zinc-blende InP [F-43m], +0.75% biaxial strain in the (001) plane
functional: GLLB-SC
me*: 0.08 mₑ
measured: unstrained InP (zincblende, F-43m): electron mass 0.077 m_e (300 K)

body-centered cubic potassium metal, at 4 gigapascals
functional: DFT-PBE
compression modulus: 16 GPa
measured: K (bcc, Im-3m) at ambient pressure: bulk modulus 3.1 GPa (298 K)

MoTa [Pm3̄m, no. 221]
functional: DFT-PBEsol
compression modulus: 248 GPa

ferroelectric sodium nitrite
functional: DFT (LDA)
volume per atom: 12.0 Å^3/atom
measured: volume 13.83 Å³/atom (diffraction)

zinc telluride [F4̄3m, no. 216], -2.4% (001) biaxial strain
functional: optB86b-vdW
me*: 0.08 mₑ
measured: unstrained ZnTe (F-43m): electron mass 0.12 m_e (average weighted mass)

ordered Ta₀.₇₅Nb₀.₂₅ [Fm3̄m, no. 225]
functional: DFT-PBEsol
density of states within about 0.4 eV of the Fermi energy: 1.299 states/eV per atom
VRH shear modulus G: 61.67 GPa
Hill-averaged Young's modulus: 168.1 GPa
Γ-point frequency of the computational cell's topmost phonon branch: 192.0 cm-1
mixing enthalpy (reference states: Nb and Ta, both in space group Im3̄m): 0.526 meV atom⁻¹
Hill-averaged Poisson ratio: 0.362

B2 RuZr
functional: DFT-PBEsol
remark: doubtful
avg. Fermi velocity vF: 6.340 10⁵ m/s

alpha-Sn [Fd-3m]
functional: DFT (r2SCAN)
volume per atom: 35.4 Å^3/atom
measured: volume 34.19 Å³/atom (diffraction)

AgRhIr₂ [P3m1, no. 156]
functional: DFT-PBEsol
density of states within about 0.2 eV of the Fermi energy: 0.945 states/eV per atom
avg. Fermi velocity vF: 4.587 10⁵ m/s
VRH shear modulus G: 111.6 GPa
Hill-averaged Young's modulus: 293.5 GPa
elastic constant C11: 513.1 GPa
elastic constant C12: 180.3 GPa

zincblende gallium(III) phosphide [F4̄3m, no. 216], at 4 gigapascals
functional: DFT-PBEsol
unit cell dimension a: 5.359 Å
theoretical density: 4.347 g/cc
mean nearest-neighbour distance: 2.320 Å
shortest P–neighbor distance in the first coordination shell: 2.320 Å
d_max from P to its first coordination shell: 2.320 Å
relative change in volume ΔV/V0: -4.166 %
measured: GaP (cubic -43m, F-43m) at ambient pressure: density 4130 kg/m³; GaP (zincblende, F-43m) at ambient pressure: a = 5.451 Å (298 K)

BAl₂P₂As [I4̄m2, no. 119]
functional: PBE+D3
volume per atom: 18.3 Å^3/atom

PtK₂ [Fm3̄m, no. 225]
functional: DFT-PBEsol
theoretical density: 4.368 g/cc
mean nearest-neighbour distance: 3.231 Å
unit cell dimension a: 7.462 Å
mean distance between the platinum site and the 8 closest atoms: 3.231 Å